Compound & Space group & System & experimental value & Theory & Remark & Result \\
\hline
trigonal ordered AlTe$_{0.25}$Se$_{0.5}$S$_{0.25}$ & P3m1, No. 156 & - & - & HSEsol & - & calculated direct band gap 2.094 eV \\
WMoTe4 & P-6m2 & -0.75% biaxial strain in the (0001) plane & - & rev-vdW-DF2 & without LO-TO splitting & top zone-centre optical mode 284 1/cm \\
wurtzite BN & - & +3% uniaxial strain parallel to [0001] & unstrained BN (F-43m): volume 5.91 Å³/atom (diffraction) & non-SCC DFTB (tight binding) & - & atomic volume 6.5 Å³ per atom \\
Sr2SO & P4/mmm & on the lattice of Ba2SO & - & DFT (r2SCAN) & - & mean nearest-neighbour distance 3.034 angstrom; mean distance between the strontium site and the 6 closest atoms 3.035 angstrom \\
Ta3NbS10 & Pmm2 & - & - & SevenNet-0 (machine-learned potential) & - & softest optical mode frequency at q = 0 (negative if unstable) -97.06 1/cm \\
tetragonal Cr1 N5 Ti3 Zr1 & I4mm, No. 107 & biaxially strained by -1.6% in the (001) plane & - & PET-OMat-S (machine-learned potential) & - & atomic volume 9.9 Å³ per atom \\
tetragonal ordered GaSb$_{0.25}$As$_{0.5}$P$_{0.25}$ & P$\bar{4}$2m, No. 111 & biaxially strained by +2% in the (001) plane & - & DFT (PBE) & - & strain perpendicular to the (001) plane -1.700 % \\
monoclinic Ga1 O10 Sb4 V1 & Cm, No. 8 & biaxially strained by -1.6% in the (001) plane & - & DFT (PBE) & doubtful & m$_h$* (harmonic average over directions) 2.873 m₀ \\
monoclinic N5 Sc3 Y2 & C2/m, No. 12 & biaxially strained by +1% in the (100) plane & - & DFT (r2SCAN) & - & calculated direct band gap 1.119 eV \\
tetragonal Ba1 Mn1 O2 S1 & P4/mmm, No. 123 & - & - & DFT (PBE) & doubtful: it includes the strain energy of another functional's geometry & heat of formation -1.47 eV atom⁻¹ \\
orthorhombic Ni1 Si1 & Pmmn, No. 59 & under an applied pressure of 12 GPa & Ni1 Si1 (Pnma) at ambient pressure: volume 12.09 Å³/atom (diffraction) & MACE-MPA-0 (machine-learned potential) & doubtful: it relaxed to a cell whose proportions differ from the given one's by over 8% & atomic volume 10.9 Å³ per atom \\
Ge1 Sb2 Se1 Te3 & - & 2D sheet, ε = +1% along the shortest lattice translation, zero transverse strain & - & hybrid DFT (HSE06) & doubtful & conduction band minimum below the vacuum level 4.76 eV \\
cubic Ga1 K1 Zn2 & F$\bar{4}$3m, No. 216 & - & - & DFT (r2SCAN) & - & heat of formation 0.31 eV atom⁻¹ \\
trigonal As1 Ga1 In3 N3 & P3m1, No. 156 & - & - & DFT (PBEsol) & - & atomic volume 17.0 Å³ per atom \\
rhombohedral F2 H2 In1 Li1 & R3m, No. 160 & - & - & RPBE & - & m$_e$* 0.54 m₀ \\
trigonal Cr1 Ni1 Se2 & P$\bar{3}$m1, No. 164 & -0.8% uniaxial strain parallel to [1$\bar{1}$00] & - & HSEsol & - & calculated E$_{gap}$ 0.00 eV \\
hexagonal Mo1 N2 Ta1 & P$\bar{6}$m2, No. 187 & - & - & DFT (LDA) & - & near-Fermi-level density of states (DOS, window half-width ≈ 0.2 eV) 0.432 states/eV per atom; mean carrier speed at the Fermi energy 5.008 10⁵ m/s \\
HfTi2Nb2N5 & R-3m & - & - & PET-MAD-S 1.6 (machine-learned potential) & - & elastic modulus C$_{44}$ 170.7 GPa \\
cubic VN & - & - & formation enthalpy -217.2 kJ/mol (298 K) & DFT (LDA) & - & heat of formation -1.44 eV atom⁻¹ \\
tetragonal Co2 Ni3 Ru3 & P$\bar{4}$m2, No. 115 & in the unit cell of Fe$_3$Co$_2$Ni$_3$ & - & DFT (PBEsol) & - & mean nearest-neighbour distance 2.452 angstrom; mean distance between the ruthenium site and the 12 closest atoms 2.486 angstrom \\
ordered GaTe$_{0.25}$Se$_{0.25}$S$_{0.5}$ & - & 2D sheet & - & DFT (r2SCAN) & doubtful & IP 5.56 eV \\
rhombohedral Ge1 Mg2 O6 Ti1 & R3, No. 146 & -1.6% uniaxial strain parallel to [0001] & - & DFT (PBEsol) & - & a-axis lattice constant 5.032 angstrom; lattice parameter c 13.54 angstrom; density ρ 4.446 g/cm³; mean nearest-neighbour distance 1.901 angstrom; shortest bond length from Ge to its first coordination sphere 1.852 angstrom; first-shell Ge bond distance (max.) 1.988 angstrom \\
cubic K2 Mg1 O4 Si1 & F$\bar{4}$3m, No. 216 & - & - & HSE06@PBE & - & calculated direct band gap 4.418 eV \\
WMo3N4 & P-6m2 & - & - & DFT (LDA) & - & atomic volume 9.8 Å³ per atom \\